{"compound": "A15 vanadium-gallium", "space_group": "#223", "method": "GGA-PBE", "remark": "doubtful: it includes the strain energy of another functional's geometry", "formation energy per atom [eV per atom]": -0.2}
{"compound": "FeSb2O4", "space_group": "P42/mbc", "method": "PBE+U", "net spin moment [μB per atom]": 0.0}
{"compound": "SnTiBa2O6", "space_group": "#123", "method": "GGA-PBE", "formation energy per atom [eV per atom]": -2.6}
{"compound": "PtZrP2Cl2", "space_group": "#10", "method": "LAK", "remark": "doubtful: it includes the strain energy of another functional's geometry", "formation energy per atom [eV per atom]": -0.6}
{"compound": "Al3Ga3As5Sb", "space_group": "#156", "method": "r²SCAN", "Debye temperature from elastic wave velocities [K]": 354.8}
{"compound": "In2YN3", "space_group": "#164", "method": "LDA", "cell volume per atom [Å³/atom]": 13}
{"compound": "MnCd2SeTe2", "space_group": "#44", "system": "-1% equibiaxial strain in (001)", "method": "LDA", "net spin moment [μB per atom]": 0.8}
{"compound": "MoSeTe", "space_group": "#187", "system": "-1.5% equibiaxial strain in (0001)", "method": "r2SCAN+D3(BJ)", "out-of-plane strain normal to (0001) [%]": 0.703}
{"compound": "Al4ZnMgSe8", "space_group": "#216", "method": "GGA-PBE", "cell volume per atom [Å³/atom]": 22}
{"compound": "Sn2Si3C4Ge", "space_group": "#160", "system": "under 3 GPa", "method": "rev-vdW-DF2", "volumetric strain [%]": -3.118}
{"compound": "ZnMgO2", "space_group": "#31", "system": "+1.6% equibiaxial strain in (001)", "method": "GGA-PBE", "cell volume per atom [Å³/atom]": 12}
{"compound": "YInSc2O6", "space_group": "R32", "method": "GGA-PBEsol", "cell volume per atom [Å³/atom]": 12}
{"compound": "Ni3Co3FeMn", "space_group": "#99", "method": "r²SCAN", "density of states N(E) averaged over approximately EF ± 0.2 eV [states/eV per atom]": 0.637, "spin polarisation in the vicinity of the Fermi level [%]": -51.38, "largest atomic spin magnetic moment [μB]": 3.682}
{"compound": "SnGe3O8", "space_group": "#71", "method": "MS2", "cell volume per atom [Å³/atom]": 10}
{"compound": "cobalt", "space_group": "#225", "method": "SCAN", "density of states N(E) averaged over approximately EF ± 0.2 eV [states/eV per atom]": 0.591, "average Fermi velocity [10⁵ m/s]": 5.460, "spin polarisation in the vicinity of the Fermi level [%]": -56.60, "largest atomic spin magnetic moment [μB]": 1.831, "measured": "Co (cubic close-packed (fcc), nanocrystalline, Fm-3m): ordered moment 1.8 μB (film, 21.6 nm, for Co, 300 K, SQUID magnetometry)"}
{"compound": "HfSi3O8", "space_group": "Cmmm", "method": "GGA-PBEsol", "formation energy per atom [eV per atom]": -2.9}
{"compound": "NaNCO", "space_group": "#160", "method": "r²SCAN", "remark": "without LO-TO splitting", "highest-frequency Γ mode without LO–TO splitting [cm^-1]": 2274}
{"compound": "Li5AsO", "space_group": "#216", "method": "PBE+D3(BJ)", "electron effective mass [m₀]": 0.08}
{"compound": "NaAgSe", "space_group": "P4/nmm", "system": "+0.75% biaxial strain in the (001) plane", "method": "GGA-PBE", "strain energy per atom [meV atom⁻¹]": 0.393, "average of the two in-plane principal stresses (tension taken as positive) [GPa]": 0.384}
{"compound": "AlGa3P4", "space_group": "#38", "system": "under 3 GPa", "method": "PBE+D3", "directional harmonic mean hole mass ⟨1/mh*⟩⁻¹ [m₀]": 0.243}
{"compound": "Ruddlesden-Popper ZrBa2O4", "space_group": "#139", "system": "+3% strain applied along the [110] axis", "method": "HSE06@PBE", "calculated electronic band gap [eV]": 4.9}
{"compound": "Ni6Co2Si3Ge", "space_group": "#156", "method": "PET-OMat-S (machine-learned potential)", "cell volume per atom [Å³/atom]": 11}
{"compound": "lithium hexafluoroaurate", "space_group": "#148", "system": "+0.8% equibiaxial strain in (0001)", "method": "r²SCAN", "cell volume per atom [Å³/atom]": 12}
{"compound": "cubic LAO", "system": "+3% equibiaxial strain in (110)", "method": "PET-OMat-S (machine-learned potential)", "cell volume per atom [Å³/atom]": 12, "measured": "unstrained LaAlO3 (Pm-3m): volume 11.08 Å³/atom (diffraction)"}
{"compound": "CaF2-type cobalt disilicide", "system": "under 5 GPa", "method": "LAK", "cell volume per atom [Å³/atom]": 12, "measured": "CoSi2 (Fm-3m) at ambient pressure: volume 12.87 Å³/atom (diffraction)"}
{"compound": "Cd2SeS", "space_group": "Pmn21", "method": "revPBE", "electron effective mass [m₀]": 0.10}
{"compound": "octalithium plumbate", "space_group": "#148", "system": "under 2.5 GPa", "method": "PBE0@PBE", "calculated electronic band gap [eV]": 5.0}
{"compound": "B2 HgCa", "method": "GGA-PBEsol", "second-order elastic constant C44 [GPa]": 31.76, "Poisson's ratio (Voigt–Reuss–Hill average)": 0.267, "polycrystalline longitudinal sound velocity [km s⁻¹]": 3.078, "vt (polycrystal) [km s⁻¹]": 1.735, "Debye temperature from elastic wave velocities [K]": 194.1}
{"compound": "PbKCl3", "space_group": "#221", "method": "r²SCAN", "formation energy per atom [eV per atom]": -1.6}
{"compound": "manganese arsenide", "space_group": "#62", "system": "-1% equibiaxial strain in (001)", "method": "PET-OMat-S (machine-learned potential)", "strain energy per atom [meV atom⁻¹]": 2.049, "average of the two in-plane principal stresses (tension taken as positive) [GPa]": -2.361}
{"compound": "Al6Ni2PtRh3", "space_group": "#99", "system": "-1.5% equibiaxial strain in (001)", "method": "PET-OMat-S (machine-learned potential)", "strain energy per atom [meV atom⁻¹]": 2.993, "average of the two in-plane principal stresses (tension taken as positive) [GPa]": -2.523}
{"compound": "CdGe2I6", "space_group": "P-3m1", "system": "+2% biaxial strain in the (0001) plane", "method": "rev-vdW-DF2", "electron effective mass [m₀]": 0.29}